First-principles data

| crystal | symmetry | case | method | remark | result | lab value |
|---|---|---|---|---|---|---|
| L10 PdAu | - | - | EAM (force field) | - | energy of mixing from Pd and Au in the Fm-3m structure -38.91 meV/atom | - |
| MgCdCl2Br2 | Cm | - | PBE+D3(BJ) | - | lattice constant a 12.47 Å; lattice constant b 3.818 Å; lattice constant c 6.624 Å; density 3.953 g/cm³; mean distance to the nearest neighbour 2.596 Å; β of the conventional cell 101.9 ° | - |
| Sc3Sb3Se2STe6 | - | sheet | HSE06 hybrid DFT | - | theoretical band gap 1.18 eV | - |
| InGaPAs | R3m | (11-20) surface, 6.2 Å film | GGA-PBE | - | surface energy 0.60 J/m2 | - |
| NiHg2CdPb2(11-20) | R-3m | 7.0 Å thick film | GGA-PBE | doubtful: it includes the strain energy of another functional's geometry | surface energy 0.60 J/m2 | - |
| SnGe4Si | Imm2 | (010) surface, 4.1 Å film, hydrogen-capped | GGA-PBEsol | - | surface energy relative to the bulk and H2 molecules 0.329 J/m² | - |
| rock-salt HfN(001) | Fm-3m | 4.5 Å thick film | GGA-PBE | - | density of states within about 0.2 eV of the Fermi level 0.474 states/eV per atom | - |
| zinc-blende InBi(110) | - | 11.8 Å thick film | GGA-PBEsol | - | surface energy 0.34 J/m2 | - |
| Ta | Im-3m | neutral Ta interstitial, 32-atom cell | r2SCAN meta-GGA | - | density of states within about 0.4 eV of the Fermi level 0.998 states/eV per atom | - |
| CoFe(11-20) | P-6m2 | 7.5 Å thick film | r2SCAN meta-GGA | - | density of states within about 0.2 eV of the Fermi level 0.591 states/eV per atom; largest spin moment on one atom 3.160 μB | - |
| perovskite NaZnF3(001) | - | 5.4 Å thick film | GGA-PBEsol | - | mean distance to the nearest neighbour 2.030 Å; distance between the film's outermost nuclei 4.476 Å; shortest distance between two atoms 1.895 Å | - |
| OsRu3GeSn3 | P1 | - | GGA-PBEsol | - | density 11.75 g/cm³; mean distance to the nearest neighbour 2.558 Å; lattice constant a 5.055 Å; lattice constant b 5.078 Å; lattice constant c 5.079 Å; mean distance from Ru to its 13 nearest neighbours 2.903 Å | - |
| NbMo3N4 | P-6m2 | neutral missing N atom (VN) (next to 6 Mo), 32 atoms per supercell, pure elements as reference | GGA-PBEsol | - | formation energy 1.81 eV | - |
| ZnSnSb2(11-20) | R3m | 6.7 Å thick film | GGA-PBEsol | - | mean distance to the nearest neighbour 2.680 Å; distance between the film's outermost nuclei 4.984 Å; shortest distance between two atoms 2.586 Å | - |
| MoSTe | Cm | - | PBE+D3(BJ) | - | volume 21.0 Å³/atom | - |
| TaVO5 | P2_1/m | atomically thin sheet, 2L | GGA-PBE | - | theoretical band gap 1.81 eV | - |
| Ga3AlAs3Sb(11-20) | P3m1 | 8.3 Å thick film | PET-OMAD-S (machine-learned potential) | - | surface energy 0.54 J/m2 | - |
| SnSe2 | - | atomically thin sheet | DFT-LDA | - | lattice constant a 3.770 Å; mean distance to the nearest neighbour 2.689 Å; height between the outermost atoms 3.157 Å; mean distance from Se to its 3 nearest neighbours 2.689 Å | - |
| TiO2-II(100) | Pbcn | 9.0 Å thick film | MACE-MPA-0+D3(BJ) (machine-learned potential) | - | surface energy 1.48 J/m2 | TiO2 (rutile, P42/mnm): mean surface energy = 2.2 J/m² (calorimetry) |
| CrGaO3 | R3c | - | GGA-PBEsol | - | largest spin moment on one atom 2.822 μB | - |
| α-PbO2-type GeO2 | - | Ag at the Ge position (AgGe), 12.5% Ag substitution | r2SCAN meta-GGA | - | lattice constant a 4.357 Å; lattice constant b 5.416 Å; lattice constant c 4.825 Å; mean distance from the doped site to its 6 nearest neighbours 2.039 Å; change in volume per atom 3.438 % | - |
| Y2Sc3AlN6 | P3m1 | neutral missing Y atom (VY) (site 2 of 2), 36 atoms per supercell, pure elements as reference | GGA-PBEsol | doubtful: it includes the strain energy of another functional's geometry | formation energy 8.41 eV | - |
| beta-BaZn2As2(101) | - | 7.8 Å thick film | r2SCAN+D3(BJ) | - | theoretical band gap 0.94 eV | bulk BaZn2As2 (tetragonal ThCr2Si2-type (beta), I4/mmm): band gap = 0.23 eV (ceramic, four-probe dc conductivity) |
| Ga5AsSb4 | I-4 | - | HSE06@PBE | - | theoretical band gap 0.76 eV | GaAs0.2Sb0.8 (alloy, F-43m): band gap = 0.68 eV (polycrystal, 300 K, optical) |
| Al2NP(11-20) | R3m | 5.2 Å thick film | GGA-PBE | - | mean distance to the nearest neighbour 1.982 Å; distance between the film's outermost nuclei 4.344 Å; shortest distance between two atoms 1.822 Å | - |
| α-Sn(111) | Fd-3m | 11.3 Å layer with hydrogen surface passivation | GGA-PBE | doubtful: it includes the strain energy of another functional's geometry | surface energy relative to the bulk and H2 molecules 0.334 J/m² | - |
| Sc2In3AlN6 | - | film, in (010) orientation,, ~10 Å thick, indexed on the ordered crystal's axes, outermost N replaced by As | DFT-LDA | doubtful | work function 4.98 eV | - |
| hcp Tb(0001) | P6_3/mmc | 5.6 Å thick film | DFT-LDA | doubtful: it includes the strain energy of another functional's geometry | surface energy 1.05 J/m2 | - |
| InTe | R3m | As at the Te position (AsTe) (site 2 of 2), 1/14 substitution | DFT-LDA | - | theoretical gap between filled and empty levels 0.000 eV | - |
| Zr2AlN(10-10) | P6_3/mmc | 8.4 Å thick film | GGA-PBEsol | - | mean distance to the nearest neighbour 2.354 Å; distance between the film's outermost nuclei 7.013 Å; shortest distance between two atoms 2.180 Å | - |
| PbSnSSe(11-20) | R3m | 8.4 Å thick film | rVV10 | - | theoretical band gap 0.95 eV | - |
| In3P2Sb | Imm2 | - | HSE06 hybrid DFT | - | theoretical smallest direct gap 0.763 eV | - |